NiCl2 (P21/c) by DFT-HSE06 -> calculated energy band gap 2.7 eV [observed: NiCl2 (R-3m): band gap 4.7 eV (single crystal, 100 K, photoconductivity)]
Sr2AlGeAs (P21/m) by DFT-HSE06 -> calculated energy band gap 0.6 eV
Ir3ZrY2 (10-10) (P63/mmc), 14.6 Å thin film by DFT-HSE06 -> calculated energy band gap 0.0 eV
ordered Ta0.5Nb1.5Ru (Amm2) by DFT (LDA) -> calculated energy band gap 0.0 eV
CdO (cadmium oxide) (Fm-3m) by HSEsol -> calculated energy band gap 0.8 eV [observed: optical gap 2.3 eV (undoped)]
AlZn2CaSi, (100) slab, ~12 Å slab cut parallel to {100} of the tetragonal parent structure, with Sr occupying the outermost Ca sites by DFT-r2SCAN -> calculated energy band gap 0.0 eV
ordered InAs0.5Sb0.5 (110) (Pmc21), 3.9 Å thin film by DFT-HSE06 -> calculated energy band gap 1.9 eV [observed: InAs0.5Sb0.5 (alloy, zinc blende, F-43m): band gap 0.11 eV (film, 5 K, magneto-infrared transmission)]
CaZnO2 (Pnma), (001) surface, 5.3 Å film by DFT (LDA) -> calculated energy band gap 2.5 eV
PdSnSe4 (P2/m), sheet, 2 layers by HSE06+D3(BJ) -> calculated energy band gap 0.9 eV
Zn4Hg4SeSTe6 (Cm) by DFT (LDA) -> calculated energy band gap 0.0 eV
AlBiSe (P21/m), sheet, 2 layers by GAM -> calculated energy band gap 0.9 eV
AuPtW (100) (P4/nmm), 6.9 Å thin film by DFT-HSE06 -> calculated energy band gap 0.0 eV
ordered Mg0.5Zn0.5F (R-3m) by r2SCAN+SOC -> calculated energy band gap 0.0 eV
Cs2VF4 (I4/mmm) by DFT-r2SCAN (remark: not the ground state) -> calculated energy band gap 1.9 eV
SnZnRh (110) (F-43m), 10.7 Å thin film by HISS -> calculated energy band gap 0.0 eV
AlAgSTe (Cc) by DFT-HSE06 -> calculated energy band gap 2.4 eV